First-principles data

1. o-hafnium oxide (space group Pca2₁): DFT-HSE06 mean atomic volume 11 A^3/atom; vs experiment: HfO2 (P21/c): volume = 11.53 Å³/atom (diffraction)
2. CoCrSb (space group Pnma): PET-OMat-S (machine-learned potential) (remark: doubtful: it relaxed to a cell whose proportions differ from the given one's by over 8%) mean atomic volume 15 A^3/atom
3. Ti₃W₃Al₂C₄ (space group P3m1), +1.6% axial strain along [0001] at fixed cross-section: DFT-PBEsol DOS near E_F (about ±0.4 eV) 0.392 states/eV per atom, elastic strain energy 3.507 meV per atom, tension-positive uniaxial stress 5.890 GPa
4. CoNiIr (space group P3m1): SevenNet-0 (machine-learned potential) polycrystalline shear modulus in the Voigt-Reuss-Hill approximation 74.41 GPa, Hill-averaged Young's modulus 204.3 GPa, elastic tensor component C11 425.7 GPa, elastic tensor component C12 239.8 GPa, elastic tensor component C13 181.6 GPa, elastic tensor component C33 366.3 GPa
5. Ca2HgO2Cl2 (space group C2/m): DD-RSH-CAM theoretical energy gap 6.2 eV
6. Cd₄Hg₃S₂Se₅ (space group R3m): DFT-r2SCAN mean atomic volume 23 A^3/atom
7. Cs₂K₂ZrSe₄ (space group C222): GAM mean atomic volume 51 A^3/atom
8. GeClBr (space group C2/m), at 6 GPa: DFT-HSE06 theoretical energy gap 2.8 eV
9. CaFeOTe (space group P2₁/m), ε_biax = +1% in the (001) plane: PET-OMat-S (machine-learned potential) elastic strain energy 1.880 meV per atom, average in-plane stress (σ_xx + σ_yy)/2 (tensile > 0) 1.456 GPa
10. Sc₂Ag₅ (space group I4/mmm): AM05 R at 589 nm 63.95 %, n(589 nm) 2.051, optical constant k at λ = 589 nm 3.667, n(193 nm) 1.175, optical constant k at λ = 193 nm 1.544
11. Nb₃S (space group Pm3̄n): MS-B86bl DOS near E_F (about ±0.2 eV) 0.514 states/eV per atom
12. Hf₂Ni₂GaBi (space group P4̄m2), using the Hf₂Pt₂GaBi cell parameters: DFT-HSE06 theoretical energy gap 0.3 eV
13. AlCuSSe (space group C2/m): PET-OMAD-S (machine-learned potential) polycrystalline shear modulus in the Voigt-Reuss-Hill approximation 29.41 GPa, Hill-averaged Young's modulus 78.05 GPa, VRH Poisson's ratio 0.327, aggregate compressional wave velocity V_P 4.944 km/s, v_t (polycrystal) 2.506 km/s, θ_D from the mean sound velocity 319.9 K
14. AgNi₈In₃ (space group R3m): mBEEF DOS near E_F (about ±0.4 eV) 1.023 states/eV per atom
15. Mg₄La₂NdCu₄ (space group Immm): MACE-MPA-0 (machine-learned potential) (remark: doubtful: it relaxed to a cell whose proportions differ from the given one's by over 8%) mean atomic volume 23 A^3/atom
16. Hf₂TeSeH₂Br₂ (space group Pm): SevenNet-l3i5+D3(BJ) (machine-learned potential) formation energy from the elements -1.2 eV per atom
17. CrB-type zirconium monosilicide, uniaxially strained by -1% along [001]: r2SCAN+D3(BJ) mean atomic volume 17 A^3/atom; vs experiment: unstrained ZrSi (Cmcm): volume = 17.49 Å³/atom (diffraction)
18. ScCuS₂O₈ (space group C2/m): MACE-MPA-0 (machine-learned potential) (remark: doubtful: it relaxed to a cell whose proportions differ from the given one's by over 8%) mean atomic volume 16 A^3/atom
19. PbZn₅S₄Se₂ (space group P3m1): DFT-r2SCAN mass density 5.046 g/cm3, mean nearest-neighbour (NN) spacing 2.408 angstrom, unit cell dimension a 3.895 angstrom, c 20.54 angstrom, average nearest-neighbor distance at the 4-coordinate Zn site 2.375 angstrom
20. RbKZnTe (space group F4̄3m): DFT-PBEsol ε(0) 15
21. ZrPbTe4 (space group Cmc21), at 1.5 GPa: DFT (LDA) DOS near E_F (about ±0.4 eV) 0.197 states/eV per atom
22. HfZr₆N₇ (space group R3̄m), at 6 gigapascals: DFT-PBEsol mean atomic volume 11 A^3/atom
23. LiMgLa₂Ru₂Si₄ (space group C222), ε_biax = -1.5% in the (001) plane: DFT-HSE06 DOS near E_F (about ±0.2 eV) 0.522 states/eV per atom, elastic strain energy 4.889 meV per atom, average in-plane stress (σ_xx + σ_yy)/2 (tensile > 0) -2.915 GPa
24. TaCrW2C3 (space group R3m), at 9 GPa: DFT-PBEsol mean atomic volume 10 A^3/atom
25. RhCo₆Pd (space group P6̄m2): DFT-PBEsol mean atomic volume 11 A^3/atom
26. Co3Zn4 (space group R-3m): DFT-r2SCAN magnetization M 0.7 μ_B/atom
27. Pd2CuSn (space group P4/mmm): DFT-r2SCAN bulk modulus 156 GPa
28. Pb₅S₂SeTe₂ (space group I4mm), +2.4% biaxial (110) strain at constant perpendicular cell length: LAK electron effective mass 1.25 m_e
29. Co₆InSb (space group P4/mmm): DFT-HSE06 theoretical energy gap 0.0 eV
30. CaB2O4 (space group I4/m): RPA@r2SCAN formation energy from the elements -2.8 eV per atom; vs experiment: CaB2O4 (Pbcn): formation enthalpy = -2031 kJ/mol (298 K)
31. C18H4Cl4As4S4 (space group P-1), -1.5% uniaxial strain along [001]: r2SCAN+D3(BJ) longest center-to-vertex distance in the C coordination polyhedron 1.398 angstrom, average Poisson strain 0.598 %
32. Al₃B₄P₅As₂ (space group Imm2), ε_biax = -1.5% in the (010) plane: rMS-RPBEl mean atomic volume 16 A^3/atom